Hf2O8SiSn (Pm) / DFT (PBEsol) (remark: doubtful: the cell and its end members may not have kept one structure) / energy of mixing from HfSnO4 and HfSiO4 in the Pmn21 structure 19.49 meV/atom
MoS4Se2W2, 2D sheet / LAK / ionization potential 5.78 eV
AlBN2 (P3m1) / r2SCAN meta-GGA / calculated smallest direct gap 5.420 eV
BiSbSe3, neutral Se vacancy (VSe) (next to 2 Bi and 1 Sb) in a sheet, 20-site supercell / HSE06@PBE / electron affinity 4.59 eV
MgZn3S4 (P3m1), As substituting for S (site 2 of 4), 6.25% As / DFT (PBEsol) (remark: doubtful: the moment doesn't fit the electron count, so bands are partly filled on this k-mesh) / calculated widest gap near the Fermi level 1.528 eV / calculated gap between filled and empty levels 0.000 eV [lab value: Zn0.75Mg0.25S (alloy, P63mc): band gap = 3.95 eV (film, 300 K, optical transmission)]
C3NZr4 (Pm-3m) / MACE-MPA-0 (machine-learned potential) / formation energy -1.13 eV per atom
AsGaIn3N3 (P3m1), neutral Ga vacancy (VGa), 32-site supercell / HSEsol (remark: doubtful) / net spin moment of the cell 0.500 μB / largest spin moment on one atom 0.163 μB
CuC2N2S2 (P-1) / PBE+D3(BJ) (remark: not the ground state) / volume 17.0 Å³ per atom [lab value: volume = 17.25 Å³/atom (300 K, diffraction)]
LaBiOSe2 (P4/nmm), (100) surface, 8.2 Å film / HSE06@PBE / ionization potential 5.55 eV
AlGaNP(11-20) (P3m1), 3.5 Å thick film / HSE06 hybrid DFT / calculated band gap 3.54 eV
CdMg2O4Zn (P3m1), neutral Li at an interstitial site (Li(i)), 32-atom cell, chemical potentials of the pure elements / MACE-MPA-0 (machine-learned potential) / formation energy -0.70 eV
ordered Ge1.5Si1.5N4 (R3), neutral N vacancy (VN) (next to 3 Si), 28-site supercell / DFT (PBE) / calculated widest gap near the Fermi level 1.656 eV / calculated gap between filled and empty levels 0.000 eV
HgPt3(111) (Pm-3m), 11.6 Å thick film / r2SCAN+rVV10 / work function 5.29 eV
MoPt4Si6Zr (Pm), neutral Pt vacancy (VPt) (site 1 of 4), 24-site supercell / DFT (PBEsol) / density of states within about 0.4 eV of the Fermi level 0.315 states/eV per atom
AsF5 (arsenic(V) fluoride) (I4/m) / PBE+D3(BJ) / lattice constant a 6.534 Å / lattice constant c 3.856 Å / density 3.428 g/cm³ / mean distance to the nearest neighbour 1.762 Å / mean distance from As to its 6 nearest neighbours 1.795 Å
Ga4Se3S (R3m), neutral Ga-on-Se antisite (site 2 of 3), 32-atom cell, from the pure elements / PBE+D3(BJ) / formation energy 2.99 eV
ordered Mg0.5Cd0.5Te (R3m), neutral Te vacancy (VTe) (next to 3 Cd and 1 Mg), 28-atom cell, chemical potentials of the pure elements / PW91 (remark: doubtful: it includes the strain energy of another functional's geometry) / formation energy 2.22 eV
S3Se3TiZr2 (R3), 2D sheet, 1 monolayer / PBE+D3(BJ) / formation energy -1.30 eV per atom
rock-salt HfN (Fm-3m) / DFT (PBE) / density of states within about 0.2 eV of the Fermi level 0.310 states/eV per atom / mean Fermi velocity 10.70 10⁵ m/s
C8HfSi7 (Pm), neutral Si vacancy (VSi) (site 2 of 7), 32-site supercell / HSE06 hybrid DFT (remark: doubtful: the cell, or its vacuum, may be too small for this result) / calculated widest gap near the Fermi level 2.283 eV / calculated gap between filled and empty levels 2.283 eV
PtSeTe (P-3m1), (10-10) surface, 6.8 Å film / DFT (PBE) (remark: doubtful: it includes the strain energy of another functional's geometry) / surface energy 0.34 J/m²
CdI2-type magnesium diiodide, 2D sheet, 4 layers thick / PBE+D3(BJ) / ionization potential 6.32 eV
NiFe, (101) film, about 10 Å thick ({111} on the underlying cubic axes), with Mn for the outermost Fe / DFT (PBEsol) / net magnetic moment 1.75 μB per atom
ClCsITl(110) (P4mm), 10.5 Å thick film / DFT (PBE) / electron affinity 2.11 eV
WN (P63mc), (10-10) surface, 7.5 Å film / DFT-LDA / distance between the film's outermost nuclei 5.852 Å
CGeSi2 (P6_3mc) / GFN1-xTB (tight binding) / density of states within about 0.4 eV of the Fermi level 0.077 states/eV per atom
ordered Hf0.6Zr0.4N (C2/m) / r2SCAN meta-GGA / lattice constant a 5.562 Å / lattice constant b 3.217 Å / lattice constant c 13.30 Å
SnGeSb4Te8 (P2/m), sheet, 2 layers / r2SCAN meta-GGA / electron affinity 4.17 eV
TaWC2 (P4/mmm) / r2SCAN meta-GGA (remark: doubtful: the cell and its end members may not have kept one structure) / energy of mixing from TaC and WC in the Fm-3m structure -4.335 meV/atom
NaSbO2 (C2/c), (001) surface, 6.6 Å film / r2SCAN meta-GGA / calculated smallest direct gap 2.129 eV
Al6AsP5 (Pm), neutral P vacancy (VP) (site 3 of 5), 24-atom cell, chemical potentials of the pure elements / RPBE (remark: doubtful: it includes the strain energy of another functional's geometry) / formation energy 3.81 eV
CsRbLu2Se4 (C2/m) / DFT (PBE) (remark: doubtful) / mean electron effective mass 0.48 electron masses